Crystal; Space group; System; Method; Theoretical E_g [eV]; experiment
ZrRuSi; P-62m; at 3 GPa; DFT (r2SCAN); 0.00; ZrRuSi (Fe2P type, P-62m) at ambient pressure: band gap 0 eV (a metal, no gap)
tetragonal K3Ta2NbO9; P4/mmm, No. 123; (110) plane strained biaxially by +1%; AM05; 1.56; -
Ca3ZnO4; Imm2; -; DFT (r2SCAN); 2.72; -
luzonite AlGa3As4; -; -; DFT (PBE); 0.53; Ga0.75Al0.25As (alloy, F-43m): band gap 1.81 eV (film, 300 K, direct, reflectivity)
orthorhombic Zn4Se2TeS; Pmm2, No. 25; -; DFT (PBEsol); 0.91; -
trigonal MgNiO2; P3m1, No. 156; -; mBJ; 4.05; -
tetragonal Pb2HfTiO6; P4mm, No. 99; at p = 10 GPa; DFT (PBE); 1.70; -
orthorhombic Sc2AlInN4; Pmm2, No. 25; -; DFT (PBEsol); 1.19; -
Au5Ag2; R-3m; +1.5% biaxial strain in the (0001) plane; r2SCAN+rVV10; 0.00; -
orthorhombic SrHfO3 (strontium hafnium oxide); Cmcm, No. 63; -; PBE0@PBE; 6.52; SrHfO3 (cubic perovskite, Pm-3m): band gap 6.1 eV
trigonal InScN2; P3m1, No. 156; in the InAlN2 lattice; HSEsol; 2.92; -
InTe (indium(II) telluride); -; two-dimensional crystal; DFT (PBEsol); 1.60; -
cubic LuTl3; Pm-3m, No. 221; -; PBE+D4; 0.00; -
MgZnSe2; R3m; -1.5% uniaxial strain along [0001]; GLLB-SC; 2.91; -
orthorhombic MgSeO4 (magnesium selenate); Cmcm, No. 63; -; RPBE; 2.22; -
Ga5NP2As2; R3m; -; HSE03; 0.00; -
NbWTiS6; -; two-dimensional crystal; DFT (r2SCAN); 0.00; -
rhombohedral Bi3AlO6; R3, No. 146; -; DFT (LDA); 2.23; -
cubic In3GaAs4; P-43m, No. 215; -; hybrid DFT (HSE06); 0.33; In0.75Ga0.25As (alloy, F-43m): band gap 0.57 eV (12 K, band-to-band photoluminescence peak)
Sb2SeTe2; -; two-dimensional crystal; DFT (PBEsol); 0.79; -
orthorhombic BaLaAg10; Pmmm, No. 47; -; PBEsol+D3(BJ); 0.00; -
rhombohedral Hf4ZrN5; R-3m, No. 166; at p = 6 GPa; SCAN; 0.00; -
B2 ruthenium monoaluminide; -; -; revTPSS; 0.00; band gap 0 eV (metallic, no gap)
cubic CsPbBr3; Pm-3m; -; DFT (PBEsol); 1.69; -
alpha-selenium(I) bromide; -; at p = 4 GPa; GW (G0W0 from PBE); 1.26; -
trigonal Sn2HfS5Se; P3m1, No. 156; -; GW (G0W0 from PBE); 1.40; -
trigonal Ag2GaAlO4; P-3m1, No. 164; -; DFT (PBEsol); 1.09; -
rock-salt CsCl; Fm-3m; -; PBE0; 6.92; CsCl (CsCl type, Pm-3m): band gap 8.3 eV (mostly low-temperature values)
orthorhombic Ca2SnSb; Amm2, No. 38; (010) plane strained biaxially by +0.8%; revTPSS; 0.00; -
hexagonal MoSSe; P-6m2, No. 187; -1% strain applied along the [0001] axis; PBE0@PBE; 1.79; MoSSe (P3m1): optical gap 1.78 eV (film, 1 layer, 0 K, photoluminescence of the neutral exciton)
cubic strontium titanium trioxide; Pm-3m, No. 221; -; DFT (PBE); 1.84; band gap 3.2 eV (298 K)
rhombohedral B2NP; R3m, No. 160; -; DFT (r2SCAN); 0.53; -